Computed values

DFT-PBE run on Pt3In5Ga (space group I-4m2) finished: length of lattice vector a = 4.536 Å, c = 19.20 Å, mass density = 10.33 g/cm3, mean nearest-neighbour distance = 2.756 Å, shortest nearest-neighbor distance = 2.714 Å
DFT-PBEsol run on trigonal Ga3Pt2 (space group P-3m1, trigonal), Pt-site Cu (CuPt), 1 out of 12 finished: length of lattice vector a = 4.238 Å, c = 5.205 Å, mean dopant–neighbour distance over the 11 closest atoms = 2.680 Å, lattice volume change on a per-atom basis = -0.468 %
DFT-PBE run on rock-salt RbF (space group Fm-3m, cubic) finished: length of lattice vector a = 5.743 Å; vs expt.: a = 5.652 Å (fcc, 298 K)
DFT-r2SCAN run on trigonal AlIn2P2As (space group P3m1, trigonal) finished: length of lattice vector a = 4.116 Å, c = 10.11 Å
rVV10 run on monoclinic W4Se5Te3 (space group Pm, monoclinic), W-site Ta (TaW) (site 2 of 4), 1 out of 8 finished: length of lattice vector a = 5.983 Å, b = 3.468 Å, c = 13.61 Å, mean dopant–neighbour distance over the 6 closest atoms = 2.668 Å, lattice volume change on a per-atom basis = 0.560 %
DFT-PBE run on tetragonal SrSnO3 (space group I4/mcm) finished: length of lattice vector a = 5.734 Å, c = 8.336 Å, mass density = 6.163 g/cm3, mean nearest-neighbour distance = 2.186 Å, mean nearest-neighbour (NN) distance of tin for a coordination number of 6 = 2.081 Å; vs expt.: SrSnO3 (perovskite, Pnma): density = 6.434 g/cm³ (from unit-cell volume)
DFT-PBEsol run on orthorhombic NiTiSi2 (space group Pmmm, orthorhombic), Ni-site Zn (ZnNi), 1 out of 8 finished: length of lattice vector a = 3.499 Å, b = 3.708 Å, c = 3.897 Å, mean dopant–neighbour distance over the 12 closest atoms = 2.678 Å, lattice volume change on a per-atom basis = 1.698 %
DFT-PBEsol run on cubic AuPt7 (space group Fm-3m, cubic) finished: length of lattice vector a = 7.873 Å
DFT-PBE run on rhombohedral GeSi2N4 (space group R3m, rhombohedral), N-site S (SN) (site 4 of 4), 1 out of 16 finished: length of lattice vector a = 5.725 Å, c = 14.05 Å, mean dopant–neighbour distance over the 4 closest atoms = 2.234 Å, lattice volume change on a per-atom basis = 5.300 %
DFT-r2SCAN run on orthorhombic HgCdTe2 (space group Pmc2_1, orthorhombic) finished: length of lattice vector a = 4.643 Å, b = 8.023 Å, c = 7.613 Å, mass density = 6.654 g/cm3, mean nearest-neighbour distance = 2.841 Å, shortest nearest-neighbor distance = 2.838 Å
DFT-r2SCAN run on Y3InN4 (space group I4/mmm), Sn substituting for In, 1 in 4 finished: length of lattice vector a = 4.854 Å, c = 9.703 Å, mean dopant–neighbour distance over the 6 closest atoms = 2.414 Å, lattice volume change on a per-atom basis = 0.459 %
DFT-PBEsol run on hexagonal CoRh (space group P6_3/mmc, hexagonal) finished: length of lattice vector a = 2.615 Å, c = 8.265 Å, mass density = 10.98 g/cm3, mean nearest-neighbour distance = 2.559 Å, shortest nearest-neighbor distance = 2.559 Å
DFT-PBEsol run on CeCu2Ge2 (space group I4/mmm) finished: length of lattice vector a = 4.110 Å, c = 10.03 Å, mass density = 8.086 g/cm3, mean nearest-neighbour distance = 2.566 Å, shortest nearest-neighbor distance = 2.419 Å; vs expt.: a = 4.143, c = 10.156 Å (1.5 K, neutron powder diffraction)
DFT-PBEsol run on ZnCo2S4 (space group I41/amd), Sb substituting for Zn, 1 in 4 finished: length of lattice vector a = 6.803 Å, c = 9.586 Å, mean dopant–neighbour distance over the 4 closest atoms = 2.523 Å, lattice volume change on a per-atom basis = 3.920 %
DFT-PBEsol run on trigonal SnGe6C (space group P3m1, trigonal), Sn-site Sb (SbSn), 1 out of 4 finished: length of lattice vector a = 3.912 Å, c = 12.80 Å, mean dopant–neighbour distance over the 3 closest atoms = 2.369 Å, lattice volume change on a per-atom basis = 0.480 %
DFT-PBE run on marcasite-type NiSb2 finished: length of lattice vector a = 5.234 Å, b = 6.365 Å, c = 3.888 Å, mass density = 7.748 g/cm3, mean nearest-neighbour distance = 2.555 Å, shortest nearest-neighbor distance = 2.555 Å; vs expt.: a = 5.17, b = 6.31, c = 3.83 Å (on the paper's own axes), density = 8.01 g/cm³ (marcasite, 298 K)